DFT results

DFT-LDA run on NbReS6W, two-dimensional crystal, both in-plane lattice constants changed by +1.2% finished: calculated smallest direct gap = 1.342 eV
CHGNet 0.3.0 (machine-learned potential) run on cobalt metastannate [R-3] finished: volume = 11.7 Å³ per atom
WC run on CuPt-ordered GaInSb2, (0001) plane strained biaxially by +1.5% finished: energy relative to the unstrained cell = 4.207 meV/atom, mean in-plane stress, positive in tension = 1.343 GPa
HSE06@PBE run on NbO5Ta [P21/m], (001) plane strained biaxially by -0.8% finished: calculated band gap = 4.03 eV
PBE0@PBE run on MoSe2, sheet finished: electron affinity = 3.02 eV
r2SCAN meta-GGA run on AlBi2O6Ru [C2/m], external pressure of 3 GPa (remark: doubtful) finished: magnetic moment = 0.10 μB per atom
GGA-PBEsol run on Ba2BiN6Pb [C2/m], lattice fixed to that of Ba2BiPbO6 finished: density of states within about 0.2 eV of the Fermi level = 1.379 states/eV per atom
GGA-PBEsol run on SnGeSi3 [R3m], +1% biaxial strain in the (0001) plane finished: density of states within about 0.2 eV of the Fermi level = 0.066 states/eV per atom, energy relative to the unstrained cell = 2.094 meV/atom, mean in-plane stress, positive in tension = 1.550 GPa
GGA-PBEsol run on Fe7Ru [P-6m2] (remark: without LO-TO splitting) finished: highest zone-center phonon = 328 cm⁻¹
WC run on ZrHf3Si4 [Pm], +2.4% biaxial strain in the (001) plane finished: density of states within about 0.2 eV of the Fermi level = 0.244 states/eV per atom
GGA-PBEsol run on sinoite (disilicon dinitride oxide), uniaxial strain ∥ [100]: +2.4%, transverse dimensions constant finished: electron effective mass = 0.61 electron masses
PET-OMat-S (machine-learned potential) run on Se4SnZn3 [P4/mmm] finished: volume = 21.6 Å³ per atom
SevenNet-0 (machine-learned potential) run on elemental iron [I4/mmm] (remark: doubtful) finished: volume = 10.7 Å³ per atom; vs measured: Fe (Im-3m): volume 11.64 Å³/atom (10 K, diffraction)
DFT-LDA run on 2H-AgInO2 [P63/mmc], -3% biaxial strain in the (0001) plane (remark: doubtful: the differences between the cells may be largely numerical noise or rounding) finished: electron effective mass = 0.30 electron masses
PBE+D3(BJ) run on W4Se5Te3 [Cm] finished: formation energy = -0.35 eV per atom
GGA-PBEsol run on Ba2HfZrO6 [P4/mmm], at 6 GPa finished: calculated band gap = 3.35 eV
DFT-LDA run on 4H-carborundum [P63mc], (0001) plane strained biaxially by +1% finished: energy relative to the unstrained cell = 3.830 meV/atom, mean in-plane stress, positive in tension = 5.950 GPa
GGA-PBEsol run on Al2Cu [P-3m1], +1.5% uniaxial strain along [1-100] finished: volume = 14.5 Å³ per atom; vs measured: unstrained Al2Cu (I4/mcm): volume 14.96 Å³/atom (diffraction)
GGA-PBEsol run on Cd2S3SeZn2 [P3m1], ε_[1-100] = +3.6%, uniaxial finished: calculated smallest direct gap = 0.565 eV
GGA-PBE run on Ca2PbSnO6 [Pmm2], on the lattice of Ca2TiSnO6 (remark: doubtful) finished: hole mass (harmonic mean over directions) = 1.748 m_e
GGA-PBE run on Br12PtRb4Ti [P-3m1] (remark: doubtful) finished: hole mass (harmonic mean over directions) = 2.806 m_e
GGA-PBE run on IrMn [P4/mmm], ε_[110] = -3%, uniaxial (remark: doubtful) finished: magnetic moment = 0.52 μB per atom
GGA-PBEsol run on AlB2-type vanadium diboride finished: resistivity times mean free path, ρλ (in the basal plane) = 7.621 10⁻¹⁶ Ω m², resistivity times mean free path, ρλ (along c) = 6.270 10⁻¹⁶ Ω m²
revPBE run on Ta2TiC3 [Immm], -1.5% biaxial strain in the (010) plane finished: density of states within about 0.2 eV of the Fermi level = 0.298 states/eV per atom